[PET-OMat-S+D3(BJ) (machine-learned potential)] HP1-SiS2 (space group No. 14), +1.6% uniaxial strain along [010]: cell volume per atom = 22.4 Å³ per atom [observed: unstrained SiS2 (I-42d): volume 21.34 Å³/atom (diffraction)]